Calculated properties

Task: estimate the SevenNet-l3i5 (machine-learned potential) result for YGaO3 in P63/mmc.
Answer: bulk modulus 163 GPa

Q: What does PET-OMat-S (machine-learned potential) give for hexagonal YAg2Al3 in P6/mmm?
A: The bulk modulus is 87 GPa.

Task: estimate the DFT-PBE result for rhombohedral Mg5ZnSe6 in R3.
Answer: bulk modulus 46 GPa

Q: What does MACE-MPA-0 (machine-learned potential) give for CsLiO in Cmcm (remark: doubtful: it relaxed to a cell whose proportions differ from the given one's by over 8%)?
A: The bulk modulus is 15 GPa.

Task: estimate the PET-OMat-S (machine-learned potential) result for Ta3Cr3Ga2 in Pmm2.
Answer: bulk modulus 174 GPa

Task: estimate the MACE-MPA-0 (machine-learned potential) result for orthorhombic ScTiPt2 in Amm2.
Answer: bulk modulus 147 GPa

Q: What does SevenNet-l3i5 (machine-learned potential) give for tetragonal GaAl2F9 in P4/mmm?
A: The bulk modulus is 120 GPa.

Task: estimate the PET-OMAD-S (machine-learned potential) result for hexagonal barium silicide in P6/mmm.
Answer: bulk modulus 50 GPa
Experiment gives BaSi2 (Pnma) a bulk modulus of 27.94 GPa (powder, high-pressure X-ray diffraction).